## orthorhombic CoAu₂CuSn₂ (space group Immm, #71), uniaxially strained by +0.75% along [100]
AM05 results
remark: not the ground state
magnetic moment: 0.1 μB per atom

## tetragonal CuAgCoBr₄ (space group I4̄, #82)
PBEsol+SOC results
magnetic moment: 0.4 μB per atom

## hexagonal Cr₂CSn (space group P6₃/mmc, #194)
MS1 results
magnetic moment: 0.7 μB per atom

## monoclinic BaSr₂NiO₄ (space group C2/c, #15)
optB88-vdW results
magnetic moment: 0.2 μB per atom

## cubic TiCo₇ (space group Fm3̄m, #225)
GGA-PBEsol results
magnetic moment: 1.0 μB per atom

## trigonal Eu₂O₂Se (space group P3̄m1, #164)
PBEsol+SOC results
magnetic moment: 2.4 μB per atom

## FeCo4 (space group I4/m)
PBEsol+SOC results
magnetic moment: 1.8 μB per atom
lab value: Fe0.2Co0.8 (alloy): saturation moment per atom 1.95 μB

## rhombohedral CrPbS₂ (space group R3̄m, #166)
AM05 results
magnetic moment: 0.7 μB per atom

## tetragonal PtNi₅ (space group P4/mmm, #123)
HSEsol results
magnetic moment: 0.8 μB per atom

## cubic FeIn (space group Pm3̄m, #221)
SCAN results
magnetic moment: 1.2 μB per atom

## orthorhombic CoCuPt₈ (space group Cmmm, #65)
HSEsol results
magnetic moment: 0.5 μB per atom

## cubic BaFeO₃ (space group Pm3̄m, #221), -1.5% equibiaxial strain in (001)
LDA+U results
magnetic moment: 0.8 μB per atom
lab value: unstrained BaFeO3 (cubic perovskite, Pm-3m): saturation moment per atom 0.7 μB (powder, in a saturating field, magnetisation)

## Heusler Co₂MnGa (space group Fm3̄m, #225), uniaxially strained by +4.5% along [111], zero transverse strain
LAK results
magnetic moment: 1.4 μB per atom
lab value: unstrained Co2MnGa (Fm-3m): saturation moment per atom 1.018 μB (single crystal, 5 K, SQUID magnetometry)

## V3S2Se4 (space group P-3m1)
optB88-vdW results
magnetic moment: 0.3 μB per atom

## trigonal RuPt₃Ni₂ (space group P3m1, #156)
GGA-PBEsol results
magnetic moment: 0.3 μB per atom

## monoclinic Ba₂V₃O₉ (space group P2₁, #4), under biaxial strain of +1% in the (001) plane, other dimensions fixed
GGA-PBEsol results
magnetic moment: 0.1 μB per atom